Calculated properties

Formula  Space group  System  Functional  Remark  Result  observed
Cd3Zn2S3Se2  R3m  -  r²SCAN  -  unit cell dimension a 4.080 angstrom; c-axis length 50.54 angstrom; mass per unit volume 4.938 g/cm^3; ⟨dNN⟩ 2.464 angstrom; shortest interatomic distance 2.323 angstrom  -
hexagonal InGaO3  P63/mmc  F substituting for O (4-fold site), 16.7% F  GGA-PBEsol  -  unit cell dimension a 3.346 angstrom; c-axis length 12.70 angstrom; avg. dopant–NN distance (4 neighbors) 2.359 angstrom; volumetric strain based on volume per atom 6.413 %  -
TaNbN  P3m1  W substituting for Ta, 1 in 9  GGA-PBEsol  -  unit cell dimension a 3.099 angstrom; c-axis length 4.783 angstrom; avg. dopant–NN distance (3 neighbors) 2.145 angstrom; volumetric strain based on volume per atom -0.472 %  -
NaFeO2 (sodium ferrite)  C2/m  -  GGA-PBE  -  unit cell dimension a 5.373 angstrom; cell parameter along the b axis 3.013 angstrom; c-axis length 5.664 angstrom  -
bcc potassium  -  -  r²SCAN  doubtful  unit cell dimension a 5.346 angstrom; ⟨dNN⟩ 4.629 angstrom; shortest interatomic distance 4.629 angstrom  a = 5.23 Å
Hf3ZrSe8  P2/m  -  r2SCAN+D3(BJ)  -  unit cell dimension a 6.193 angstrom; cell parameter along the b axis 3.759 angstrom; c-axis length 13.00 angstrom  -
CdIn2  -  (001) film, about 8 Å thick ({111} on the underlying cubic axes)  GGA-PBEsol  -  unit cell dimension a 3.368 angstrom; cell parameter along the b axis 5.669 angstrom; ⟨dNN⟩ 3.189 angstrom; geometric thickness (center to center of the outermost atoms) 5.144 angstrom  -
HfZr3O8  Pmm2  point defect Sb_Zr (site 1 of 2), 1 in 6  GGA-PBE  -  unit cell dimension a 3.603 angstrom; cell parameter along the b axis 7.316 angstrom; c-axis length 5.321 angstrom; avg. dopant–NN distance (4 neighbors) 2.114 angstrom; volumetric strain based on volume per atom 1.926 %  -
cubic manganese hexafluorozirconate  -  -  r²SCAN  -  unit cell dimension a 8.235 angstrom  a = 8.162 Å (ordered ReO3 type, cubic, 298 K)
Ta3Mo3Al2C4  P3m1  point defect Nb_Mo (site 3 of 3), 16.7% Nb  GGA-PBEsol  -  unit cell dimension a 3.056 angstrom; c-axis length 18.81 angstrom; avg. dopant–NN distance (3 neighbors) 2.179 angstrom; volumetric strain based on volume per atom 0.732 %  -
CaCu5-type LaCu5  P6/mmm  point defect Au_Cu (8-fold site), 6.67% Au  GGA-PBEsol  -  unit cell dimension a 5.124 angstrom; c-axis length 4.073 angstrom; avg. dopant–NN distance (8 neighbors) 2.634 angstrom; volumetric strain based on volume per atom 2.265 %  -
TiCoNiSi6  Cm  point defect Mn_Ni, 1 in 4  LDA  -  unit cell dimension a 5.095 angstrom; cell parameter along the b axis 5.097 angstrom; c-axis length 9.786 angstrom; avg. dopant–NN distance (8 neighbors) 2.299 angstrom; volumetric strain based on volume per atom 0.323 %  -
Sr2TiSnO6  I4/m  point defect Bi_Ti, 1 in 4  GGA-PBE  -  unit cell dimension a 5.750 angstrom; c-axis length 8.131 angstrom; avg. dopant–NN distance (6 neighbors) 2.182 angstrom; volumetric strain based on volume per atom 3.886 %  -
K2HgO2  I4/mmm  -  GGA-PBEsol  -  unit cell dimension a 3.892 angstrom; c-axis length 13.95 angstrom; mass per unit volume 4.886 g/cm^3; ⟨dNN⟩ 2.239 angstrom; mean bond length at the K site for 5-fold coordination 2.749 angstrom  a = 3.92, c = 13.974 Å (diffraction)
TiSnS2Se2  P2/m  point defect Al_Sn, 1 in 4  PBE+D3(BJ)  -  unit cell dimension a 5.740 angstrom; cell parameter along the b axis 3.529 angstrom; c-axis length 6.310 angstrom; avg. dopant–NN distance (6 neighbors) 2.472 angstrom; volumetric strain based on volume per atom -3.048 %  -
HfSiTe  -  Br substituting for Te in a sheet, under +0.5% of biaxial strain in its plane, 1 in 8  GGA-PBEsol  -  unit cell dimension a 3.636 angstrom; geometric thickness (center to center of the outermost atoms) 6.916 angstrom; avg. dopant–NN distance (4 neighbors) 2.860 angstrom; per-atom area change ΔA/A0 0.000 %  -